First-principles data

compound; symmetry; functional; cell volume per atom [Å³/atom]; observed
K2Tc2F11; I4/mmm; r2SCAN meta-GGA; 18.0; -
β-hafnium nitride bromide; -; HSE06 hybrid DFT; 20.3; HfNBr (Pmmn): volume 21.12 Å³/atom (diffraction)
Li3Co2Fe2O8; C2/m; r2SCAN meta-GGA; 8.8; -
Mg3Fe9Cr4O24; P1; r2SCAN meta-GGA; 10.6; -
Ru2ZnB2; I41/amd; r2SCAN meta-GGA; 10.5; -
Ca2Au2O5; P42/m; GGA-PBE; 14.4; -
CeThN3; P21/c; GGA-PBEsol; 15.0; -
LiMgMoF6; Cm; r2SCAN+U; 12.1; -
FeP2O7; P21; r2SCAN+U; 13.5; -
NiReO4; C2/m; r2SCAN meta-GGA; 10.3; -
Li5Au2Ge2; P-3m1; r2SCAN meta-GGA; 15.2; -
low-cristobalite AlPO4; C2221; GGA-PBE; 15.8; AlPO4 (P3121): volume 12.89 Å³/atom (diffraction)